## HfSn₂S₆ (#164)
DSH results
calculated Eg: 2.3 eV

## LiPbTeF (#129), at 6 GPa
hybrid DFT (HSE06) results
calculated Eg: 1.6 eV

## Cu2SnS3 (Cc)
hybrid DFT (HSE06) results
cell volume per atom: 20 A^3/atom
experimental value: volume = 20.06 Å³/atom (293 K, diffraction)

## In₆N₃S₂O (#12)
DFT (r2SCAN) results
cell volume per atom: 16 A^3/atom

## TaGaSeCl4 (C2), -2% uniaxial strain along [100]
r2SCAN+rVV10 results
largest Cl–ligand distance in the first coordination shell: 2.359 angstrom
avg. transverse strain εT: 0.706 %

## NiPtSn₂ (#164)
hybrid DFT (HSE06) results
electronic DOS in a window of about ±0.2 eV centered on the Fermi energy: 0.334 states/eV per atom
average band velocity magnitude at EF: 10.97 10⁵ m/s
Voigt–Reuss–Hill shear modulus: 50.97 GPa
Young's modulus (Voigt–Reuss–Hill average): 135.7 GPa
elastic stiffness c11: 177.8 GPa
elastic stiffness c12: 118.5 GPa

## ordered Ga₀.₅Al₀.₅P₀.₅Sb₀.₅ (#26)
DFT-LDA results
remark: doubtful: it includes the strain energy of another functional's geometry
formation enthalpy: -0.3 eV per atom

## α-cristobalite gallium phosphate
AM05 results
calculated Eg: 4.8 eV
experimental value: GaPO4 (P3121): band gap = 7.1 eV

## RbMgSbI₆ (#149)
PET-OMAD-S (machine-learned potential) results
remark: without LO-TO splitting
highest optical phonon frequency at Γ: 212 cm^-1

## HfSn2S4Se2 (Cm)
PBEsol0 results
calculated Eg: 1.7 eV

## La₂AgCu (#38)
PET-OMat-S (machine-learned potential) results
softest optical mode frequency at q = 0 (negative if unstable): 69.01 cm^-1

## ordered GaSbTe₀.₅S₁.₅Se (#1)
HISS results
remark: doubtful
electron effective mass m*: 0.37 m₀

## ordered ZnTe₀.₅Se₀.₅ (#8), under biaxial strain of +0.8% in the (001) plane
DFT (PBEsol) results
remark: doubtful
average high-frequency dielectric constant: 6.918
directionally averaged long-wavelength refractive index: 2.630

## BaLa₂Pt (#160), in the BaLa₂Co lattice
hybrid DFT (HSE06) results
softest optical mode frequency at q = 0 (negative if unstable): 29.09 cm^-1

## NiAu (#166)
hybrid DFT (HSE06) results
calculated Eg: 0.0 eV

## Nb₂Zn (#140)
BEEF-vdW results
softest optical mode frequency at q = 0 (negative if unstable): 89.92 cm^-1